According to LDA, ordered CdTe0.25Se0.75 (space group P-43m) has a modulus of rigidity (Hill average) of 15.48 GPa, a Hill-averaged Young's modulus of 42.42 GPa, a CdTe–CdSe mixing energy (F-43m endmembers as reference) of 11.07 meV/atom, a polycrystalline Poisson's ratio ν (Hill average) of 0.370, a polycrystalline longitudinal elastic wave velocity v_l of 3.571 km s⁻¹ and a speed of sound (shear waves, polycrystal) of 1.622 km s⁻¹.

At the PBEsol level, Hg2AsI (space group R3m) shows a density of states N(E) averaged over approximately E_F ± 0.2 eV of 0.094 states/eV per atom.

According to PBEsol, ordered FeTe1.5Se0.5 (space group Pm) has a formation energy per atom of -0.3 eV per atom.

According to r2SCAN, the (001) surface of ZrTi2N3 (space group Immm) (9.2 Å film) has an E_vac − E_F of 3.2 eV.

According to PBE+D3(BJ), Sc(Mo) (site 2 of 2) in VMo3S8 (space group Imm2) (1/6 substitution) has a density of states N(E) averaged over approximately E_F ± 0.4 eV of 0.335 states/eV per atom, a spin polarization ratio near the Fermi energy of 3.47 %, a total spin moment per cell of 0.431 μ_B and a max. atomic spin moment m_s of 0.094 μ_B.

Experimentally, Mg0.5Zn0.5O (alloy, P63mc) has a band gap of 4.5 eV (film). According to r2SCAN, ordered Mg0.5Zn0.5O (space group P4/mmm) has a calculated minimum direct energy gap of 3.350 eV.

According to PBE, the Au2NiPd(1 1 0) surface (space group P4/mmm) (8.3 Å thick film) has an E_vac − E_F of 5.2 eV.

At the HSE06@PBE level, S substituting for O (site 4 of 4) in HfZrO4 (space group Pc) (1 in 16) shows a calculated width of the largest electronic gap close to E_F of 4.858 eV and a calculated electronic gap between occupied and empty levels of 4.858 eV.

According to revPBE, the (0 0 1) surface of K2PdF4 (potassium tetrafluoropalladate(II)) (space group I4/mmm) (19.2 Å thick film) (remark: doubtful) has a density of states N(E) averaged over approximately E_F ± 0.2 eV of 0.267 states/eV per atom.

At the PBE level, the (001) surface of CoNi2Si6 (space group Immm) (22.7 Å film) shows an E_vac − E_F of 4.8 eV.

According to rev-vdW-DF2, a neutral Ta vacancy (site 1 of 3) in ZrTa5C6 (space group P-3m1) (36-atom cell) has a density of states N(E) averaged over approximately E_F ± 0.4 eV of 0.272 states/eV per atom.

At the r2SCAN level, a sheet of monoclinic germanium phosphide (2 layers thick) shows an electron affinity (EA) of 4.0 eV.

According to r2SCAN, the MoPt2-type Ni2V(0 1 0) surface (3.5 Å thick film) (remark: doubtful: it includes the strain energy of another functional's geometry) has a specific surface energy of 3.2 J m-2.

In experiments on C (phase not stated), the density is 2.25 g/cm³ (black form). According to PBEsol, C (space group Ia-3) has an a of 4.445 Å, a density of 3.633 g cm⁻³, a mean NN distance of 1.453 Å and a smallest separation between two non-hydrogen atoms of 1.453 Å.

At the RPBE+D3 level, ordered La6Al0.5Ga0.5As (space group I4/mmm) shows a density of states N(E) averaged over approximately E_F ± 0.4 eV of 1.197 states/eV per atom.

At the PBE level, Ca6AuMg (space group C2/m) shows a min. internuclear distance of 2.978 Å.

At the RPBE level, a neutral Ta interstitial in TaSTe (space group I-4m2) (24-atom cell, from the pure elements) (remark: doubtful: it includes the strain energy of another functional's geometry) shows an E_f of -0.4 eV.

According to PBEsol, Ga(Sn) in Cu2FeSnS4 (CFTS) (space group Fmm2) (1/4 substitution) has an a of 7.554 Å, a unit-cell edge length b of 7.529 Å, a unit-cell parameter c of 10.51 Å, an average nearest-neighbor distance at the 4-coordinate dopant site of 2.311 Å and a per-atom volume change ΔV/V_0 of -1.578 %.

At the HSE06@PBE level, the (11-20) surface of CdHgZn2S4 (space group P3m1) (7.9 Å film) shows an electron affinity (EA) of 3.9 eV.

According to MACE-MPA-0 (machine-learned potential), Ga substituting for Si in TiGeSi (space group F222) (1 in 12) has a ΔE_sub of 0.3 eV.

When Mn2NdSi2 (I4/mmm) is measured, the volume is 16.99 Å³/atom (diffraction). At the PBEsol level, Mn2NdSi2 (space group I4/mmm) shows an average volume per atom of 16 Å³ per atom.

According to MACE-MPA-0 (machine-learned potential), neutral Sc(In) in ordered Sc0.75In0.25N (space group I4/mmm) (32-site supercell, all Δμ = 0 relative to the elemental phases) has an E_f of -4.7 eV.

When CO2 (Pa-3) is measured, the volume is 14.82 Å³/atom (150 K, diffraction). According to PBE, α-cristobalite-like carbon dioxide has an average volume per atom of 8 Å³ per atom.

According to LDA, the L12 FeNi3(1 1 1) surface (6.0 Å thick film) has a density of states N(E) averaged over approximately E_F ± 0.2 eV of 1.027 states/eV per atom and a max. atomic spin moment m_s of 2.848 μ_B.

According to PBE, the ordered In0.25Ga0.25Al0.5P(11-20) surface (space group R3m) (7.9 Å thick film) has a calculated bandgap energy of 1.4 eV.

At the PBE level, the BiYbSb(0 1 0) surface (space group Amm2) (9.1 Å thick film) shows an E_vac − E_F of 3.7 eV.

According to PBE, B(Si) in NbSiC2 (space group R3m) (1/7 substitution) has a density of states N(E) averaged over approximately E_F ± 0.4 eV of 0.384 states/eV per atom.

According to PBE0, Cl substituting for Se in W4S7Se (space group P3m1) (1 in 4) has a calculated width of the largest electronic gap close to E_F of 0.483 eV and a calculated electronic gap between occupied and empty levels of 0.000 eV.

Measurements on GeS0.5Se0.5 (alloy, Pnma) find an ionisation energy of 5.6 eV (XPS). According to rev-vdW-DF2, a sheet of ordered GeS0.5Se0.5 (space group Pmc2_1) (4 layers thick) (remark: doubtful) has an ionization potential (IP) of 4.9 eV.

According to PBEsol, In substituting for Ge in a sheet of GeSc2Te4 (1 in 4) has an E_vac − E_F of 5.3 eV.

According to r2SCAN, neutral C(i) in Sc3YB8 (space group P6/mmm) (calculated in a cell of 24 atoms) has a density of states N(E) averaged over approximately E_F ± 0.4 eV of 0.266 states/eV per atom.

At the PBE level, N(C) (next to 2 Hf and 4 Ta) in Ta3HfC4 (space group R-3m) (+3% biaxial strain in the (111) plane, 1/16 doping) shows a density of states N(E) averaged over approximately E_F ± 0.4 eV of 0.323 states/eV per atom.